DFT results

| Crystal | Space group | System | Theory | Remark | Result | measured |
|---|---|---|---|---|---|---|
| ordered Si0.5Sn0.5 | P3m1 | - | DFT-r2SCAN | - | θD from elastic constants 335.5 K | - |
| rocksalt MnTe | - | at the lattice parameters of CrTe | DFT-PBE | - | θD from elastic constants 245.8 K | unstrained MnTe (hexagonal, P63/mmc): Debye temperature 160 K |
| TaSbO5 | P1 | P1 site ordering, fraction of unlike pairs = 67% | MACE-MPA-0 (machine-learned potential) | - | θD from elastic constants 489.8 K | - |
| Tl | P63/mmc | - | DFT-r2SCAN | - | θD from elastic constants 70.92 K | Debye temperature 78 K (hcp) |
| NaNiF3 | Pm-3m | at the lattice parameters of NiHgF3 | DFT-PBEsol | doubtful | θD from elastic constants 389.9 K | - |
| Na2Zn2CSe | P4mm | - | DFT-PBEsol | - | θD from elastic constants 282.9 K | - |
| Al3As2Sb | I-4m2 | - | DFT-PBEsol | - | θD from elastic constants 339.1 K; mh* (harmonic average over directions) 0.205 m_0 | - |
| AuGa2 | Fm-3m | - | DFT-PBEsol | - | θD from elastic constants 179.1 K | Debye temperature 192 K (calorimetric, specific heat at 1.4-4.2 K) |
| AlYN2 | R-3m | - | DFT-PBEsol | - | θD from elastic constants 646.9 K | - |
| ordered PbZr0.5Hf0.5O3 | R3m | - | SevenNet-l3i5 (machine-learned potential) | - | θD from elastic constants 332.8 K | - |
| Al3PAsSb | Cm | - | PET-OMat-S (machine-learned potential) | - | θD from elastic constants 371.9 K | - |
| Bi2Tl | P6/mmm | - | DFT (LDA) | - | θD from elastic constants 113.6 K | Debye temperature 104 K (hexagonal AlB2-type, ceramic, calorimetric, relaxation calorimetry) |